{"compound": "KLiNb2O6", "space_group": "R3m", "system": "+1.6% biaxial strain in the (0001) plane", "method": "DFT-r2SCAN", "energy relative to the unstrained cell [meV/atom]": 3.301, "mean in-plane stress, positive in tension [GPa]": 2.111}
{"compound": "ordered Sn0.4Si0.6O2", "space_group": "C2, monoclinic", "method": "rigid-ion Morse (force field)", "lowest optical phonon at the zone centre (negative if imaginary) [cm⁻¹]": 33.56}
{"compound": "CuAl", "space_group": "P-6m2, hexagonal", "observed": "CuAl (C2/m): volume = 14.03 Å³/atom (diffraction)", "method": "PET-OMat-S (machine-learned potential)", "volume [Å³ per atom]": 13.5}
{"compound": "cubic KCdF3", "space_group": "Pm-3m", "method": "GLLB-SC", "electron effective mass [electron masses]": 0.53}
{"compound": "WSnS4", "space_group": "P-6m2, hexagonal", "method": "DFT-HSE06", "computed band gap [eV]": 0.52}
{"compound": "HgTe", "space_group": "P63/mmc", "observed": "HgTe (F-43m): density = 8.17 g/cm³", "method": "DFT-PBE", "density [g/cm³]": 7.205, "mean distance to the nearest neighbour [Å]": 2.811, "shortest distance from Hg to another atom [Å]": 2.811}
{"compound": "Nb2CO", "space_group": "R-3m, rhombohedral", "method": "SevenNet-l3i5 (machine-learned potential)", "bulk modulus [GPa]": 153}
{"compound": "Eu3Pd4In4", "space_group": "I-43m", "method": "MACE-MPA-0 (machine-learned potential)", "formation energy [eV per atom]": -0.60}
{"compound": "MnNi2", "space_group": "I4/mmm, tetragonal", "method": "DFT-PBE", "volume [Å³ per atom]": 11.8}
{"compound": "La2PbSnO6", "space_group": "R-3, rhombohedral", "method": "r2SCAN+rVV10", "formation energy [eV per atom]": -2.64}
{"compound": "RhCuAl2", "space_group": "P4/mmm, tetragonal", "method": "DFT-PBEsol", "density [g/cm³]": 7.011, "mean distance to the nearest neighbour [Å]": 2.568, "lattice constant a [Å]": 2.963, "lattice constant c [Å]": 5.945, "mean distance from the Rh site to its 8 nearest neighbours [Å]": 2.571}
{"compound": "cadmium diphosphide", "space_group": "I4122, tetragonal", "observed": "CdP2 (phase not stated): band gap = 2.02 eV", "method": "HSE06@PBE", "computed band gap [eV]": 1.42}
{"compound": "Ni3ZnSi", "space_group": "Pm-3m, cubic", "method": "DFT-PBE", "formation energy [eV per atom]": 0.29}
{"compound": "Ti6GaBSb", "space_group": "P-6", "method": "MACE-MPA-0 (machine-learned potential)", "volume [Å³ per atom]": 16.1}
{"compound": "CaVSnO5", "space_group": "C2/c, monoclinic", "method": "PBE+U", "lattice constant a [Å]": 7.077, "lattice constant b [Å]": 9.288, "lattice constant c [Å]": 7.377, "β of the conventional cell [°]": 114.8}
{"compound": "CuIn", "space_group": "Pm-3m", "method": "AM05", "density of states within about 0.2 eV of the Fermi level [states/eV per atom]": 0.383, "mean Fermi velocity [10⁵ m/s]": 10.87}